Benchmark for K2B12F12·2H2O (P21/c)

Volume. Calculations give 11.5 Å³/atom with r²SCAN. Measurements give 11.50 Å³/atom (110 K, diffraction).